{"compound": "cubic PdNi3Mn4", "space_group": "Im-3m", "method": "MACE-MPA-0 (machine-learned potential)", "bulk modulus B0 [GPa]": 163}
{"compound": "cubic In2Ge2O7 (indium germanate)", "space_group": "Fd-3m", "system": "ε_biax = -0.5% in the (110) plane", "method": "GLLB-SC", "calculated VBM–CBM gap [eV]": 3.43, "experiment": "unstrained In2Ge2O7 (C2/m): band gap 4.43 eV"}
{"compound": "2H-SiGe", "method": "DFT (PBEsol)", "ρ [g/cm^3]": 3.946, "nearest-neighbor distance averaged over all atoms [angstrom]": 2.392, "lattice parameter a [angstrom]": 3.898, "cell length c [angstrom]": 6.440, "Si-site bond length averaged over the 4 nearest neighbours [angstrom]": 2.397}
{"compound": "hexagonal WMo2NbS8", "space_group": "P-6m2", "method": "vdW-DF-cx", "remark": "doubtful", "density of states within about 0.4 eV of the Fermi energy [states/eV per atom]": 0.191}
{"compound": "cubic AgNb", "space_group": "Pm-3m", "method": "r2SCAN meta-GGA", "E_f [eV atom⁻¹]": 0.57}
{"compound": "WC-type molybdenum mononitride", "method": "AM05", "density of states within about 0.2 eV of the Fermi energy [states/eV per atom]": 0.530, "⟨vF⟩ [10⁵ m/s]": 6.399}
{"compound": "InBAl2N4", "space_group": "P3m1", "method": "DFT (PBE)", "calculated VBM–CBM gap [eV]": 1.15}
{"compound": "cubic TaBaO3", "space_group": "Pm-3m", "method": "DFT (PBEsol)", "lattice parameter a [angstrom]": 4.083, "ρ [g/cm^3]": 8.935, "nearest-neighbor distance averaged over all atoms [angstrom]": 2.211}
{"compound": "SrPbNb2O6", "space_group": "P4/mmm", "method": "r2SCAN meta-GGA", "remark": "doubtful: it includes the strain energy of another functional's geometry", "E_f [eV atom⁻¹]": -2.58}
{"compound": "tetragonal ReW3", "space_group": "P4/mmm", "method": "DFT (PBEsol)", "remark": "without LO-TO splitting", "highest optical phonon frequency at Γ [cm-1]": 219}
{"compound": "monoclinic Ti2NiP2O10", "space_group": "P2_1/c", "method": "PBE+U", "E_f [eV atom⁻¹]": -2.90}
{"compound": "orthorhombic GeSiO4", "space_group": "Cmmm", "method": "HSE03", "calculated Eg^dir [eV]": 4.407}
{"compound": "CoCuGe2", "space_group": "Pnnm", "system": "on the lattice of IrCuGe2", "method": "DFT (PBE)", "density of states within about 0.2 eV of the Fermi energy [states/eV per atom]": 0.684}
{"compound": "rhombohedral MnLiF3", "space_group": "R-3", "system": "ε_biax = -1% in the (11-20) plane", "method": "DFT (PBEsol)", "net magnetization [μB per atom]": 0.00}
{"compound": "tetragonal PbAg2PAs", "space_group": "P4mm", "method": "DFT (PBEsol)", "volume [Å³/atom]": 23.5}
{"compound": "tetragonal Al5In2As7", "space_group": "I-4m2", "system": "ε_biax = +3% in the (110) plane", "method": "PET-MAD-S 1.6 (machine-learned potential)", "strain energy [meV/atom]": 11.98, "average in-plane stress (tensile positive) [GPa]": 2.614}
{"compound": "orthorhombic Fe2PrTbSi4", "space_group": "Immm", "method": "DFT (PBE)", "volume [Å³/atom]": 17.3}
{"compound": "γ-triphosphorus pentanitride", "system": "biaxially strained by -3.6% in the (001) plane, cell otherwise fixed", "method": "DFT-LDA", "average electron effective mass [m_e]": 1.24}
{"compound": "orthorhombic TaBiPb2O6", "space_group": "Amm2", "system": "+2.25% shear deformation between [001] and [100]", "method": "r2SCAN meta-GGA", "nearest-neighbor distance averaged over all atoms [angstrom]": 2.067, "d_min(Bi–first shell) [angstrom]": 2.263, "first-shell Bi bond distance (max.) [angstrom]": 2.407}
{"compound": "rhombohedral AlGaIn2O6", "space_group": "R3", "method": "SevenNet-0 (machine-learned potential)", "remark": "without LO-TO splitting", "highest optical phonon frequency at Γ [cm-1]": 626}
{"compound": "wurtzite beryllium telluride", "system": "ε_biax = -0.75% in the (0001) plane", "method": "HSEsol", "calculated VBM–CBM gap [eV]": 2.88, "experiment": "unstrained BeTe (F-43m): band gap 2.8 eV"}
{"compound": "NbMo3S7Se", "space_group": "P3m1", "method": "rev-vdW-DF2", "remark": "doubtful", "density of states within about 0.4 eV of the Fermi energy [states/eV per atom]": 0.189}
{"compound": "monoclinic AlGaO3", "space_group": "Cm", "system": "biaxially strained by +1% in the (001) plane, cell otherwise fixed", "method": "PBE+D3(BJ)", "average electron effective mass [m_e]": 0.30}
{"compound": "B2 nickel monosilicide", "space_group": "Pm-3m", "method": "GFN1-xTB (tight binding)", "volume [Å³/atom]": 13.0, "experiment": "NiSi (Pnma): volume 12.09 Å³/atom (diffraction)"}
{"compound": "hexagonal NbTaP2", "space_group": "P-6m2", "system": "ε_biax = +1.5% in the (0001) plane", "method": "revPBE", "calculated VBM–CBM gap [eV]": 0.00}
{"compound": "Pb2ZrTiO6", "space_group": "P4mm", "method": "HSE06 hybrid DFT", "calculated Eg^dir [eV]": 4.024}
{"compound": "cubic boron phosphide", "system": "ε_biax = -2.4% in the (110) plane", "method": "GW (G0W0@PBE)", "calculated Eg^dir [eV]": 3.989, "experiment": "BP (F-43m): smallest direct gap 4.25 eV (film, photo- and electroreflectance)"}
{"compound": "monoclinic Nb2S5", "space_group": "C2/m", "method": "SevenNet-l3i5 (machine-learned potential)", "G_VRH [GPa]": 7.89, "Hill Young's modulus EH [GPa]": 21.58}
{"compound": "Cd2Hg2S3Se", "space_group": "P3m1", "method": "Stillinger-Weber (force field)", "volume [Å³/atom]": 25.7}
{"compound": "hexagonal Ga2TeSe", "space_group": "P6_3mc", "system": "ε_biax = +1.5% in the (0001) plane", "method": "PBE+D3(BJ)", "remark": "without LO-TO splitting", "highest optical phonon frequency at Γ [cm-1]": 282}
{"compound": "BaTi2HfO6", "space_group": "P4/mmm", "method": "DFT (PBE)", "volume [Å³/atom]": 12.1}
{"compound": "wurtzite AlP", "space_group": "P63mc", "method": "r2SCAN+D3(BJ)", "volume [Å³/atom]": 20.3}